Simulation summary

Zn4SSe3 [Cm] / GGA-PBE / density 4.842 g/cc / average nearest-neighbour interatomic distance 2.424 angstrom / unit cell dimension a 14.85 angstrom / lattice parameter b 4.001 angstrom / c lattice constant 6.926 angstrom / angle between the a and c axes of the conventional cell 117.8 degrees
Pb<sub>2</sub>CuWS<sub>6</sub> [I4/m] / GGA-PBEsol / density 7.069 g/cc / average nearest-neighbour interatomic distance 2.455 angstrom / unit cell dimension a 6.121 angstrom / c lattice constant 10.71 angstrom / first-shell ⟨d⟩ at the S site 2.328 angstrom
CdZnO<sub>2</sub> [R3m] / GGA-PBE / density 5.962 g/cc / average nearest-neighbour interatomic distance 2.049 angstrom / unit cell dimension a 3.428 angstrom / c lattice constant 17.23 angstrom / mean distance d<sub>avg</sub> of the 4 nearest atoms from the Cd site 2.201 angstrom
LiInS<sub>2</sub> [P3m1] / GGA-PBEsol / density 3.447 g/cc / average nearest-neighbour interatomic distance 2.399 angstrom / unit cell dimension a 3.975 angstrom / c lattice constant 6.544 angstrom / mean distance d<sub>avg</sub> of the 4 nearest atoms from the S site 2.453 angstrom [experiment: LiInS2 (Pna21): density 3.52 g/cm³ (single crystal, as-grown, yellowish)]
SnGeCSe [R3m] / GGA-PBEsol / density 5.471 g/cc / average nearest-neighbour interatomic distance 2.215 angstrom / unit cell dimension a 4.080 angstrom / c lattice constant 17.84 angstrom / mean distance d<sub>avg</sub> of the 4 nearest atoms from the Se site 2.585 angstrom
NaCl-type AgF, (110)-plane biaxial strain: +0.5% / GGA-PBEsol / density 7.261 g/cc / average nearest-neighbour interatomic distance 2.433 angstrom / minimum distance from F to its nearest neighbors 2.433 angstrom / first-shell F bond distance (max.) 2.452 angstrom / strain along the (110) plane normal -1.105 % [experiment: unstrained AgF (Fm-3m): density 7.076 g/cm³ (293 K)]
TlLi3H8N4 [I-4] / GGA-PBEsol / density 2.915 g/cc / average nearest-neighbour interatomic distance 1.337 angstrom / unit cell dimension a 5.019 angstrom / c lattice constant 13.09 angstrom / mean distance d<sub>avg</sub> of the 14 nearest atoms from the Tl site 2.930 angstrom
Tl<sub>2</sub>Ga<sub>2</sub>SeTe<sub>3</sub> [Cmmm] / GGA-PBEsol / density 7.347 g/cc / average nearest-neighbour interatomic distance 2.759 angstrom / unit cell dimension a 11.61 angstrom / lattice parameter b 11.78 angstrom / c lattice constant 6.678 angstrom
HfTa<sub>2</sub>CN<sub>2</sub> [P3m1] / GGA-PBEsol / density 14.64 g/cc / average nearest-neighbour interatomic distance 2.203 angstrom / unit cell dimension a 3.139 angstrom / c lattice constant 7.712 angstrom / mean distance d<sub>avg</sub> of the 6 nearest atoms from the Ta site 2.206 angstrom
YSc2Al2N5 [R-3m] / GGA-PBEsol / density 4.729 g/cc / average nearest-neighbour interatomic distance 2.171 angstrom / unit cell dimension a 3.123 angstrom / c lattice constant 37.77 angstrom / mean distance d<sub>avg</sub> of the 6 nearest atoms from the Al site 2.123 angstrom
WC [P6<sub>3</sub>/mmc] / GGA-PBE / density 15.30 g/cc / average nearest-neighbour interatomic distance 2.217 angstrom / unit cell dimension a 2.920 angstrom / c lattice constant 5.758 angstrom / mean distance d<sub>avg</sub> of the 6 nearest atoms from the W site 2.217 angstrom [experiment: WC (P-6m2): density 15.8 g/cm³ (297 K, approximate)]
Ni<sub>8</sub>CO [P4/mmm] / GGA-PBEsol / density 8.176 g/cc / average nearest-neighbour interatomic distance 1.979 angstrom / unit cell dimension a 3.700 angstrom / c lattice constant 7.382 angstrom / mean distance d<sub>avg</sub> of the 6 nearest atoms from the O site 1.869 angstrom
Sr<sub>2</sub>TiPbO<sub>6</sub> [I4/m] / GGA-PBE / density 6.408 g/cc / average nearest-neighbour interatomic distance 2.125 angstrom / unit cell dimension a 5.730 angstrom / c lattice constant 8.307 angstrom / mean distance d<sub>avg</sub> of the 6 nearest atoms from the Pb site 2.172 angstrom
Si [Ia-3] / GGA-PBE / density 2.529 g/cc / average nearest-neighbour interatomic distance 2.338 angstrom / unit cell dimension a 6.657 angstrom / min. NN distance for Si 2.338 angstrom [experiment: density 2.559 g/cm³ (Si-III (gamma), cubic, metastable, after pressure release), a = 6.636 Å (powder)]
B2 MgRh / GGA-PBE / density 6.955 g/cc / average nearest-neighbour interatomic distance 2.702 angstrom / unit cell dimension a 3.120 angstrom / mean distance d<sub>avg</sub> of the 8 nearest atoms from the Mg site 2.702 angstrom [experiment: a = 3.099 Å (X-ray powder diffraction)]
La2MgMoO6 [R-3] / GGA-PBE / density 6.418 g/cc / average nearest-neighbour interatomic distance 2.109 angstrom / unit cell dimension a 5.713 angstrom / c lattice constant 13.57 angstrom / mean distance d<sub>avg</sub> of the 6 nearest atoms from the Mg site 2.072 angstrom
rhombohedral LaFeO<sub>3</sub> / GGA-PBE / density 6.564 g/cc / average nearest-neighbour interatomic distance 2.092 angstrom / unit cell dimension a 5.618 angstrom / c lattice constant 13.48 angstrom / mean distance d<sub>avg</sub> of the 6 nearest atoms from the Fe site 2.016 angstrom [experiment: LaFeO3 (orthorhombic, Pnma): density 6.63 g/cm³]
Ta<sub>2</sub>O<sub>5</sub> [Cmmm] / r²SCAN / density 7.564 g/cc / average nearest-neighbour interatomic distance 1.936 angstrom / unit cell dimension a 3.845 angstrom / lattice parameter b 13.06 angstrom / c lattice constant 3.865 angstrom / min. NN distance for Ta 1.903 angstrom [experiment: Ta2O5 (α (tetragonal)): density 8.37 g/cm³ (296 K)]
Au2PtSn [Fm-3m] / GGA-PBEsol / density 16.59 g/cc / average nearest-neighbour interatomic distance 2.844 angstrom / unit cell dimension a 6.568 angstrom / mean distance d<sub>avg</sub> of the 8 nearest atoms from the Pt site 2.844 angstrom
In<sub>3</sub>GaN<sub>4</sub> [P-43m] / GGA-PBEsol / density 6.772 g/cc / average nearest-neighbour interatomic distance 2.043 angstrom / unit cell dimension a 4.867 angstrom / mean distance d<sub>avg</sub> of the 4 nearest atoms from the N site 2.110 angstrom
rock-salt NaI / r²SCAN / density 3.717 g/cc / average nearest-neighbour interatomic distance 3.223 angstrom / unit cell dimension a 6.446 angstrom / mean distance d<sub>avg</sub> of the 6 nearest atoms from the I site 3.223 angstrom [experiment: density 3.67 g/cm³, a = 6.462 Å (NaCl structure)]
Ba2ZrTiO6 [P4/mmm], started as Pmm2 / GGA-PBE / density 6.021 g/cc / average nearest-neighbour interatomic distance 2.204 angstrom / unit cell dimension a 5.821 angstrom / c lattice constant 4.150 angstrom / min. NN distance for Ti 1.998 angstrom
CaCH<sub>2</sub>S<sub>3</sub>Cl [C2/m] / GGA-PBEsol / density 2.045 g/cc / average nearest-neighbour interatomic distance 1.755 angstrom / unit cell dimension a 11.10 angstrom / lattice parameter b 8.889 angstrom / c lattice constant 8.131 angstrom / angle between the a and c axes of the conventional cell 131.2 degrees
β-GaN / GGA-PBEsol / density 6.109 g/cc / average nearest-neighbour interatomic distance 1.948 angstrom / unit cell dimension a 4.499 angstrom / min. NN distance for Ga 1.948 angstrom [experiment: density 6.095 g/cm³ (zincblende), a = 4.49 Å]
Au<sub>4</sub>SSe [Amm2] / GGA-PBE / density 9.716 g/cc / lattice parameter b 4.653 angstrom / first-shell ⟨d⟩ at the Au site 2.770 angstrom
GeWO<sub>5</sub> [I4mm] / r²SCAN / density 4.952 g/cc / average nearest-neighbour interatomic distance 1.805 angstrom / unit cell dimension a 5.060 angstrom / c lattice constant 8.812 angstrom / mean distance d<sub>avg</sub> of the 5 nearest atoms from the Ge site 1.809 angstrom
MgCaZn<sub>2</sub>O<sub>4</sub> [P-42m] / GGA-PBE / density 3.981 g/cc / average nearest-neighbour interatomic distance 2.037 angstrom / unit cell dimension a 4.838 angstrom / c lattice constant 4.618 angstrom / mean distance d<sub>avg</sub> of the 4 nearest atoms from the Ca site 2.206 angstrom
Rb<sub>3</sub>K<sub>3</sub>Ag<sub>2</sub>O<sub>2</sub> [P4mm] / GGA-PBE / density 3.038 g/cc / average nearest-neighbour interatomic distance 2.959 angstrom / unit cell dimension a 5.543 angstrom / c lattice constant 11.05 angstrom
W<sub>3</sub>TiSi<sub>5</sub> [Cm] / r²SCAN / density 9.766 g/cc / average nearest-neighbour interatomic distance 2.615 angstrom / unit cell dimension a 8.630 angstrom / lattice parameter b 3.249 angstrom / c lattice constant 9.652 angstrom / angle between the a and c axes of the conventional cell 111.6 degrees
Mo<sub>4</sub>Cr<sub>2</sub>CN [P-3m1] / GGA-PBE (remark: doubtful) / density 8.455 g/cc / average nearest-neighbour interatomic distance 2.248 angstrom / unit cell dimension a 2.969 angstrom / c lattice constant 13.22 angstrom / mean distance d<sub>avg</sub> of the 3 nearest atoms from the Mo site 2.104 angstrom
Li2TaNbO6 [Pmm2] / r²SCAN / density 5.168 g/cc / average nearest-neighbour interatomic distance 1.884 angstrom / unit cell dimension a 3.877 angstrom / lattice parameter b 5.491 angstrom / c lattice constant 5.791 angstrom / first-shell ⟨d⟩ at the Li site 2.638 angstrom
ZrPtS<sub>4</sub> [P2/m] / PBE+D3(BJ) / density 5.829 g/cc / average nearest-neighbour interatomic distance 2.449 angstrom / unit cell dimension a 5.627 angstrom / lattice parameter b 3.607 angstrom / c lattice constant 5.826 angstrom / angle between the a and c axes of the conventional cell 92.91 degrees